Simulation summary

vdW-DF-cx gives SnTe3 in Cmcm (remark: doubtful: it relaxed to a cell whose proportions differ from the given one's by over 8%) a volume of 30.8 Å³ per atom. MACE-MPA-0 (machine-learned potential) predicts that Cd2AsN3 in Cmc21 has a volume of 14.8 Å³ per atom. r²SCAN gives BaMoS4 in #88 a volume of 28.6 Å³ per atom. GFN1-xTB (tight binding) gives simple cubic Si (+2.25% isotropic strain within the (001) plane) a volume of 18.0 Å³ per atom. When unstrained Si (Fd-3m) is measured, the volume is 20.02 Å³/atom (diffraction).